{"compound": "VNbCo6", "space_group": "P-6m2", "method": "PBEsol+SOC", "density of states within about 0.2 eV of the Fermi level [states/eV per atom]": 0.929}
{"compound": "OTl2", "space_group": "R-3m, #166", "system": "-0.75% uniaxial strain along [11-20]", "method": "rev-vdW-DF2", "volume [Å³/atom]": 23.3, "experiment": "unstrained OTl2 (R-3m): volume 22.51 Å³/atom (diffraction)"}